Simulation summary

When SnGe₄Pb in P3m1 is calculated with PET-OMAD-S (machine-learned potential), the polycrystalline shear modulus in the Voigt-Reuss-Hill approximation is 22.21 GPa, the aggregate Young's modulus Y (VRH) is 57.72 GPa, the second-order elastic constant C11 is 79.98 GPa, the second-order elastic constant C12 is 33.40 GPa, the second-order elastic constant C13 is 28.76 GPa and the second-order elastic constant C33 is 90.73 GPa. When AlGaP₂ in C2/m is calculated with GFN1-xTB (tight binding), the polycrystalline shear modulus in the Voigt-Reuss-Hill approximation is 28.76 GPa, the aggregate Young's modulus Y (VRH) is 73.81 GPa, the Poisson's ratio (Hill) is 0.283, the H_V (empirical estimate) is 4.343 GPa, the longitudinal sound velocity v_l (polycrystalline) is 5.775 km s⁻¹ and the transverse sound velocity v_t of the polycrystalline aggregate is 3.176 km s⁻¹. When Ga₂SbP in Pmc2₁ is calculated with DFT-PBEsol, the polycrystalline shear modulus in the Voigt-Reuss-Hill approximation is 39.19 GPa, the aggregate Young's modulus Y (VRH) is 98.00 GPa, the Poisson's ratio (Hill) is 0.250, the H_V (empirical estimate) is 5.917 GPa and the longitudinal sound velocity v_l (polycrystalline) is 4.823 km s⁻¹. When BeCd₅S₃Se₃ in P3m1 is calculated with PET-MAD-S 1.6 (machine-learned potential), the polycrystalline shear modulus in the Voigt-Reuss-Hill approximation is 16.34 GPa, the aggregate Young's modulus Y (VRH) is 44.73 GPa, the second-order elastic constant C11 is 73.59 GPa, the second-order elastic constant C12 is 45.56 GPa, the second-order elastic constant C13 is 42.56 GPa and the second-order elastic constant C33 is 107.1 GPa. When GaRh₂Fe in P4/mmm is calculated with PET-OMat-S (machine-learned potential), the polycrystalline shear modulus in the Voigt-Reuss-Hill approximation is 70.27 GPa, the aggregate Young's modulus Y (VRH) is 186.5 GPa, the second-order elastic constant C11 is 238.8 GPa, the second-order elastic constant C12 is 148.9 GPa, the second-order elastic constant C13 is 151.8 GPa and the second-order elastic constant C33 is 237.0 GPa. We ran AM05 on SnCaO₃ in R3̄ and found that its polycrystalline shear modulus in the Voigt-Reuss-Hill approximation is 55.55 GPa, its aggregate Young's modulus Y (VRH) is 144.8 GPa, its second-order elastic constant C11 is 231.2 GPa, its second-order elastic constant C12 is 116.3 GPa and its second-order elastic constant C13 is 70.45 GPa. Measurements on SnCaO3 (Pnma) find a shear modulus of 88 GPa (powder, ultrasonic interferometry). We ran vdW-DF2 on ZnCd₃STeSe₂ in Amm2 and found that its polycrystalline shear modulus in the Voigt-Reuss-Hill approximation is 13.20 GPa, its aggregate Young's modulus Y (VRH) is 35.37 GPa, its Poisson's ratio (Hill) is 0.340, its longitudinal sound velocity v_l (polycrystalline) is 3.374 km s⁻¹, its transverse sound velocity v_t of the polycrystalline aggregate is 1.660 km s⁻¹ and its Debye temperature Θ_D from the average sound velocity is 176.2 K. We ran PET-OMat-S (machine-learned potential) on PtMnS₂ in R3̄m and found that its polycrystalline shear modulus in the Voigt-Reuss-Hill approximation is 49.08 GPa, its aggregate Young's modulus Y (VRH) is 125.8 GPa, its second-order elastic constant C11 is 109.7 GPa, its second-order elastic constant C12 is 40.17 GPa, its second-order elastic constant C13 is 81.06 GPa and its second-order elastic constant C33 is 432.6 GPa. We ran SevenNet-0 (machine-learned potential) on Cr₂Cu₂O₇ in C2/m (remark: doubtful: it relaxed to a cell whose proportions differ from the given one's by over 8%) and found that its polycrystalline shear modulus in the Voigt-Reuss-Hill approximation is 14.69 GPa, its aggregate Young's modulus Y (VRH) is 37.85 GPa, its Poisson's ratio (Hill) is 0.289, its longitudinal sound velocity v_l (polycrystalline) is 3.650 km s⁻¹, its transverse sound velocity v_t of the polycrystalline aggregate is 1.989 km s⁻¹ and its Debye temperature Θ_D from the average sound velocity is 274.4 K. We ran MACE-MPA-0 (machine-learned potential) on Cu₂Ag₂Co₃ in Cm and found that its polycrystalline shear modulus in the Voigt-Reuss-Hill approximation is 39.60 GPa, its aggregate Young's modulus Y (VRH) is 107.6 GPa, its Poisson's ratio (Hill) is 0.358, its longitudinal sound velocity v_l (polycrystalline) is 4.427 km s⁻¹, its transverse sound velocity v_t of the polycrystalline aggregate is 2.079 km s⁻¹ and its Debye temperature Θ_D from the average sound velocity is 292.9 K. We ran MACE-MPA-0 (machine-learned potential) on IrAgCo₄Ti₂ in P4/mmm and found that its polycrystalline shear modulus in the Voigt-Reuss-Hill approximation is 92.40 GPa, its aggregate Young's modulus Y (VRH) is 241.1 GPa, its second-order elastic constant C11 is 297.9 GPa, its second-order elastic constant C12 is 130.6 GPa, its second-order elastic constant C13 is 181.1 GPa and its second-order elastic constant C33 is 274.5 GPa. When PdNiBa₂O₆ in R3 is calculated with PET-OMat-S (machine-learned potential), the polycrystalline shear modulus in the Voigt-Reuss-Hill approximation is 27.03 GPa, the aggregate Young's modulus Y (VRH) is 72.54 GPa, the second-order elastic constant C11 is 128.4 GPa, the second-order elastic constant C12 is 84.22 GPa, the second-order elastic constant C13 is 48.26 GPa and the second-order elastic constant C33 is 93.68 GPa.